Computed values

- L12 Mn3Ge [Pm-3m]: WC N(E) within ~0.2 eV of EF 1.182 states/eV per atom, ⟨vF⟩ 1.364 10⁵ m/s, spin polarisation of the electronic states near the Fermi level -53.50 %, highest spin moment of any atom 2.334 μB [lab value: ordered moment 0.87 μB (powder, for Mn, saturation magnetisation per Mn)]
- lithium gold antimonide (Li2AuSb) [F-43m], +0.75% uniaxial strain along [110]: DFT-LDA N(E) within ~0.2 eV of EF 0.088 states/eV per atom, E(ε) − E(0) 0.135 meV per atom, σ_uniaxial (tensile > 0) 0.378 GPa
- CuFePb [P4/nmm]: r²SCAN N(E) within ~0.2 eV of EF 0.606 states/eV per atom, spin polarisation of the electronic states near the Fermi level -40.52 %, Voigt–Reuss–Hill shear modulus 32.16 GPa, VRH-averaged elastic modulus E 85.53 GPa, c11 118.2 GPa, c12 96.26 GPa
- YTi2Al4 [I4/mmm]: r²SCAN N(E) within ~0.2 eV of EF 0.892 states/eV per atom